Simulation summary

Task: estimate the DFT-r2SCAN result for the magnesium zinc selenide Mg3ZnSe4 (space group I-42m, tetragonal).
Answer: calculated band gap 2.9 eV

Q: What does DFT-r2SCAN give for magnetite (Fe3O4) (space group Fd-3m, cubic) (pressurized to 15 GPa)?
A: The lattice constant a is 8.269 Å, the density is 5.441 g/cm³, the mean distance to the nearest neighbour is 1.918 Å, the shortest distance from O to its first shell of neighbours is 1.878 Å, the longest distance from O to its first shell of neighbours is 2.018 Å and the change in volume is -6.328 %.
Experiment gives Fe3O4 (magnetite, Fd-3m) at ambient pressure a density of 5.175 g/cm³ (specific gravity). Experiment gives Fe3O4 (spinel, Fd-3m) at ambient pressure a = 8.4 Å (298 K).

Q: What does DFT (LDA) give for intermetallic VIr (space group Pm-3m, cubic) (remark: doubtful; without LO-TO splitting)?
A: The highest zone-center phonon frequency is 123 cm-1.

Q: What does DFT-PBEsol give for the calcium yttrium gold oxide Ca2YAuO6 (space group Fm-3m, cubic)?
A: The formation energy is -2.0 eV/atom.

Task: estimate the DFT (LDA) result for Cs3NaAu2AsP (space group Pm, monoclinic).
Answer: formation energy -0.5 eV/atom

Task: estimate the DFT-HSE06 result for intermetallic NbW (space group Fd-3m, cubic) (remark: without LO-TO splitting).
Answer: highest zone-center phonon frequency 258 cm-1

Q: What does HSEsol give for intermetallic SrPd2Ga3 (space group P6/mmm, hexagonal)?
A: The density of states within about 0.2 eV of the Fermi level is 0.468 states/eV per atom.

Q: What does DFT-r2SCAN give for L12 CrPt3 (space group Pm-3m) (+1.5% biaxial strain in the (001) plane)?
A: The net magnetic moment is 0.8 μB/atom.
Measurements on unstrained Cr0.25Pt0.75 (Pm-3m) find a saturation moment per atom of 0.63 μB (spontaneous magnetization).

Task: estimate the r2SCAN+SOC result for the niobium aluminum gallium germanide Nb8AlGaGe2 (space group P422, tetragonal).
Answer: volume 17 Å³/atom

Q: What does DFT-PBEsol give for the barium calcium lead sulfide Ba2CaPbS4 (space group P2/m, monoclinic)?
A: The lowest optical phonon at the zone centre (negative if imaginary) is 50.12 cm⁻¹, the mean electronic relative permittivity is 6.353 and the long-wavelength refractive index (mean over directions) is 2.521.

Q: What does DFT-HSE06 give for intermetallic CsK3Au2Bi2 (space group Pm, monoclinic)?
A: The calculated smallest direct gap is 1.262 eV.

Task: estimate the DFT-HSE06 result for the zirconium germanide ZrGe (space group Cm, monoclinic) (pressurized to 3 GPa).
Answer: calculated band gap 0.0 eV
Experimentally, ZrGe (Pnma) at ambient pressure has a band gap of 0 eV (metallic, no gap).